DFT results

Crystal	Symmetry	System	observed	Functional	Result
tetragonal Zn5Cu2Ru	I4/mmm, no. 139	-	-	r2SCAN	plasma frequency anisotropy ωp,mid/ωp,max along the principal axes 1; solar absorptivity of a planar surface 42 %; T_vis (daylight, 200 nm thick film) 0.00 %; plasmonic figure of merit −ε′/ε″ at 555 nm 0.00; reflectivity at 555 nm 54 %; reflectivity difference ΔR between polarisations at λ = 555 nm 14 points
monoclinic AlMn3Sc2	C2, no. 5	-	-	r2SCAN	net magnetic moment μ 0.00 μ_B/atom
La(CN2)Cl	P21/m	-	-	r2SCANh	low-frequency dielectric constant 13.3
tetragonal PtLa2BaO5	P4/mbm, no. 127	temperature: 300, mass of: Ba, mass: 40.0	-	Boltzmann equation in r2SCAN, with Ba's mass set to 40	relative coherence contribution to the lattice thermal conductivity at room temperature (BTE, r2SCAN, one element's mass changed) 16.15 %; relative weight of four-phonon processes in the scattering of heat-conducting phonons at room temperature after changing the mass of one atomic species (r2SCAN Boltzmann transport) 10.4 %; Λ50 at room temperature (phonon BTE, r2SCAN, mass of one element changed) 9.0 nm; a-axis lattice thermal conductivity κ_lat at room temperature with mass substitution on one element (r2SCAN, phonon BTE) 2.55 W/m-K; κL along b at room temperature (r2SCAN, phonon BTE, modified mass for one element) 2.55 W/m-K; phonon thermal conductivity in the c direction at room temperature from the BTE with r2SCAN force constants and one element assigned a different mass 3.16 W/m-K
Cu2InAlS4	I-4	-	-	at 0 K, r2SCAN	largest component of the clamped Pockels tensor 1.80 pm/V; largest clamped electro-optic figure of merit n³r/ε with ε along the field 3.51 pm/V; clamped Pockels figure of merit n³r maximised over direction 32.7 pm/V
cubic TiCa6O8	Fm-3m, no. 225	-	-	HSE06	theoretical minimum direct band gap 5.20 eV
hexagonal Ca3BO3P	P63/mmc, no. 194	-	-	r2SCAN	maximum directional lattice thermal conductivity at room temperature from the Boltzmann transport equation with r2SCAN 3.64 W/m-K
defect chalcopyrite Ga2HgSe4	-	-	-	r2SCAN	formation enthalpy -0.61 eV per atom
hexagonal perovskite Nb4Ba5O15	-	-	optical gap = 3.91 eV (at an unstated temperature, from the onset of diffuse reflectance, on a powder)	DD-r2SCANH with spin-orbit coupling	theoretical E_gap 4.89 eV
hexagonal ZnBe3Ta2(11-21) surface	P63/mmc, no. 194	-	-	r2SCAN+rVV10	surface energy per unit area 3.07 J/m2
trirutile WCr2O6	-	-	-	Boltzmann equation in r2SCAN+U	relative contribution of phonon coherences to the lattice thermal conductivity at room temperature (BTE, r2SCAN+U) 1.36 %; mean phonon Γ/ω at room temperature (r2SCAN+U BTE) 0.84 %
orthorhombic VTa5(100) surface	Cmmm, no. 65	-	-	PBEsol	work function Φ 4.81 eV
tetragonal In2AuLa	I4/mmm, no. 139	-	-	r2SCAN	calculated density 9.18 g/cm^3; E_hull (compound itself excluded from the hull) 59 meV per atom; atomization energy per atom 3.70 eV per atom; DOS at EF 0.48 per eV per atom
LuYO3	P63/mmc	-	-	r2SCAN	calculated density 7.08 g/cm^3; E_hull (compound itself excluded from the hull) 75 meV per atom; atomization energy per atom 7.18 eV per atom
tetragonal TiHf4C5(001) surface	I4/m, no. 87	-	-	r2SCAN	surface energy per unit area 1.82 J/m2
monoclinic W2SbAs3O12	Pm, no. 6	temperature: 900, bands: hse06, carriers: electrons, doping: 19	-	perturbation theory (r2SCAN)	high-frequency dielectric constant ε∞ used in the AMSET calculation 4.7